DD-r2SCANH run on Ga2GeS (No. 122) finished: theoretical band gap = 1.6 eV
DFT-HSE06 run on K6B2AsP3 (No. 1) finished: theoretical band gap = 2.3 eV
PBEsol+U run on ordered Cs0.25Rb0.25Na0.5Br0.25Cl0.75 (No. 8) finished: theoretical band gap = 4.0 eV
HISS run on CoN (F-43m), at 12 GPa finished: theoretical band gap = 0.0 eV
DFT-HSE06 run on Ta3MoN4 (P-6m2) finished: theoretical band gap = 0.0 eV
HSEsol+SOC run on VW3 (No. 123) finished: theoretical band gap = 0.0 eV
DFT-HSE06 run on Ni2AlGe (P4/mmm) finished: theoretical band gap = 0.0 eV
WC run on MoCuAl4 (No. 123) finished: theoretical band gap = 0.0 eV
DFT-r2SCAN run on CuCN2 (No. 63), in the NiCN2 lattice (remark: doubtful: the cells may be in different spin or electronic states, so their differences needn't come from the stated change) finished: theoretical band gap = 0.0 eV
PBEsol+DMFT run on V2Ga (I4/mmm) finished: theoretical band gap = 0.0 eV
HSE12s run on Ta2Ti2CN (Imm2) finished: theoretical band gap = 0.0 eV
DFT (LDA) run on Tl2CdGeS4 (No. 121) finished: theoretical band gap = 0.8 eV
DFT-HSE06 run on Al3AsSb2 (No. 25) finished: theoretical band gap = 1.3 eV
DFT-HSE06 run on Rb2CdZnP2 (P-6m2) finished: theoretical band gap = 0.8 eV
DFT-HSE06 run on CuGaSeTe (I212121), +1.6% biaxial strain in the (100) plane finished: theoretical band gap = 1.1 eV; vs experimental value: CuGaSeTe (I-42d): band gap 1.5 eV (film, optical transmittance and reflectance)
HSE12s run on PdZn3 (P63/mmc) finished: theoretical band gap = 0.0 eV
B1WC run on NaS (C2/m) finished: theoretical band gap = 2.5 eV
DFT-HSE06 run on Mg3BN3 (No. 123), uniaxial strain ε = +2.4% along [110] finished: theoretical band gap = 1.2 eV
DFT-HSE06 run on AgCoP (No. 129) finished: theoretical band gap = 0.0 eV
DFT-HSE06 run on CdAs2 (I4122), +0.8% uniaxial strain along [001] finished: theoretical band gap = 0.8 eV; vs experimental value: unstrained CdAs2 (I4122): band gap 1.0 eV (298 K)
DFT-HSE06 run on CoNiSi2 (P4mm), on the lattice of PtNiSi2 finished: theoretical band gap = 0.0 eV
DFT-PBEsol run on bct Si (No. 139), uniaxial strain ε = +1.5% along [001] (remark: doubtful: the gap is so narrow that the bands may be crossed or inverted) finished: theoretical band gap = 0.0 eV; vs experimental value: unstrained Si (phase not stated): band gap 1.17 eV (minimum gap)
HISS run on MgZrTiO5 (No. 36) finished: theoretical band gap = 5.8 eV
HSE06@PBE run on K3As (No. 194) finished: theoretical band gap = 0.8 eV
DFT-PBEsol run on MgMnSn (P4/nmm) finished: theoretical band gap = 0.0 eV
PBEsol+DMFT run on Fe2CoZn (No. 99) finished: theoretical band gap = 0.0 eV
DFT-HSE06 run on Ag3AuSn2 (No. 164) finished: theoretical band gap = 0.0 eV
mBEEF run on Co2NiAl (No. 123), uniaxial strain ∥ [110]: -3%, transverse dimensions constant finished: theoretical band gap = 0.0 eV
DFT-HSE06 run on RbAu3Te2 (No. 164) (remark: doubtful: two programs disagree under PBEsol) finished: theoretical band gap = 2.4 eV
r2SCAN+D3(BJ)-ATM+SOC run on Nb3VAu2 (No. 1) finished: theoretical band gap = 0.0 eV
PBEsol+D3(BJ) run on CuC4N2H4Cl2 (No. 12), 6 GPa (remark: doubtful: the gap is so narrow that the bands may be crossed or inverted) finished: theoretical band gap = 0.1 eV
HSE06+D3(BJ) run on Bi3SbSe2Te4 (R3m), +1.5% uniaxial strain along [1-100], other dimensions held finished: theoretical band gap = 0.6 eV